{"compound": "In2GeI8", "space_group": "C2/m", "method": "r2SCAN+rVV10", "mass of iodine liberated in step 1 relative to initial sample mass [%]": 19.3}
{"compound": "ZrTi2Ge", "space_group": "Cmcm", "method": "r2SCAN meta-GGA", "largest site-resolved magnetic moment [μ_B]": 0.62, "saturation magnetization [T]": 0.00, "magnitude of the spin polarization at the Fermi level [%]": 0.00, "min(E_non-FM) − E_FM [meV per magnetic atom]": -13}
{"compound": "Nb5Te", "space_group": "Cmmm, No. 65", "method": "r2SCAN meta-GGA", "volumetric mass density [g/cm3]": 8.86, "ΔE vs. competing phases [meV/atom]": 75, "cohesive energy [eV/atom]": 5.84, "density of states at the Fermi level [per eV per atom]": 0.62}
{"compound": "BaLiN(0 1 1) slab", "space_group": "Pnma, No. 62", "method": "r2SCAN meta-GGA", "surface energy per unit area [J/m^2]": 0.4}
{"compound": "Mn4LiN4", "space_group": "I4/m, No. 87", "method": "r2SCAN meta-GGA", "volumetric mass density [g/cm3]": 5.00, "ΔE vs. competing phases [meV/atom]": 90, "cohesive energy [eV/atom]": 4.25, "density of states at the Fermi level [per eV per atom]": 0.34}
{"compound": "glaserite-type Ru2NaRb3O8", "method": "HSE06 hybrid DFT", "calculated direct gap E_g^dir [eV]": 2.63}
{"compound": "AgCuAl2Se4", "space_group": "I-42m", "method": "HSE06 hybrid DFT", "calculated energy gap [eV]": 1.8}
{"compound": "Ti4InN3", "space_group": "P63/mmc, No. 194", "method": "the RPA on formation and cohesion (on r2SCAN's orbitals)", "cohesive energy in the random-phase approximation [eV/atom]": 5.84}
{"compound": "CaBa2B6O12", "space_group": "R-3, No. 148", "method": "r2SCAN meta-GGA", "volumetric mass density [g/cm3]": 3.63, "ΔE vs. competing phases [meV/atom]": -4, "cohesive energy [eV/atom]": 6.60}
{"compound": "LiH", "space_group": "Fm-3m", "method": "r2SCAN meta-GGA", "volumetric mass density [g/cm3]": 0.82, "ΔE vs. competing phases [meV/atom]": -126, "cohesive energy [eV/atom]": 2.42, "measured": "density 0.78 g/cm³ (cubic, 298 K), cohesive energy 467.56 kJ/mol (standard enthalpy of atomisation at 298 K)"}
{"compound": "2H-BaCoO3", "space_group": "P63/mmc", "method": "r2SCAN meta-GGA", "volumetric mass density [g/cm3]": 6.22, "ΔE vs. competing phases [meV/atom]": -61, "cohesive energy [eV/atom]": 5.11, "density of states at the Fermi level [per eV per atom]": 0.50, "measured": "density 6.1 g/cm³ (BaNiO3 type)"}
{"compound": "Cd2GeSiP4", "space_group": "I-4", "method": "r2SCAN meta-GGA", "magnetic moment [Bohr magnetons per atom]": 0.0}
{"compound": "Sn3Ti7H2", "space_group": "Cmmm, No. 65", "method": "r2SCAN meta-GGA", "remark": "the magnetic order is undecided", "magnetic moment [Bohr magnetons per atom]": 0.0}
{"compound": "2H-molybdenum ditelluride", "method": "HSE06, with r2SCAN's spin-orbit correction", "calculated cell absorber E_g [eV]": 1.17, "measured": "band gap 1.0 eV (2H)"}
{"compound": "tetragonal chalcocite (cuprous sulfide)", "method": "r2SCAN meta-GGA", "V/N [Å^3/atom]": 15, "measured": "volume 15.02 Å³/atom (diffraction)"}
{"compound": "chalcopyrite copper gallium telluride", "method": "G0W0@HSE06", "lowest direct HSE06+G0W0 bandgap [eV]": 1.48, "smallest vertical gap relative to the band gap E_g, both from HSE06-based G₀W₀ [eV]": 0.00, "measured": "band gap 1.24 eV (at about 300 K)"}
{"compound": "ScAsS4", "space_group": "P-1", "method": "r2SCAN+rVV10", "bulk modulus K [GPa]": 23}
{"compound": "SrFeSbO5", "space_group": "Pbam", "method": "r2SCAN+U", "volumetric mass density [g/cm3]": 5.42, "ΔE vs. competing phases [meV/atom]": 68}
{"compound": "Ni3Co2Th", "space_group": "Cmmm, No. 65", "method": "r2SCAN meta-GGA", "volumetric mass density [g/cm3]": 10.45, "ΔE vs. competing phases [meV/atom]": 18, "cohesive energy [eV/atom]": 5.13, "density of states at the Fermi level [per eV per atom]": 0.81}
{"compound": "Al9Co2Sr", "space_group": "P6/mmm, No. 191", "method": "r2SCAN+DMFT at 600 K with a fixed double counting, paramagnetic", "gap in the paramagnetic DMFT spectral function [eV]": 0.0, "DMFT mass enhancement": 1.06, "largest equal-time local moment along one axis in DMFT [μ_B]": 1.24, "max. long-lived local moment m_z (DMFT, PM phase) [μ_B]": 0.00, "measured": "band gap 0 eV (a metal, no gap)"}
{"compound": "Ca4Sb2Te", "space_group": "I-42d, No. 122", "method": "HSE06 hybrid DFT", "calculated energy gap [eV]": 1.9}
{"compound": "MgCl6", "space_group": "P-1, No. 2", "method": "G0W0@HSE06", "lowest direct HSE06+G0W0 bandgap [eV]": 6.16, "smallest vertical gap relative to the band gap E_g, both from HSE06-based G₀W₀ [eV]": 0.17}
{"compound": "Al8Cr4Er", "space_group": "I4/mmm, No. 139", "method": "DFT (PBEsol)", "G-modulus [GPa]": 85, "elastic modulus [GPa]": 200}
{"compound": "Ga6Mn2Zr3", "space_group": "Pmmn, No. 59", "method": "r2SCAN meta-GGA", "enthalpy of formation [eV/atom]": -0.5}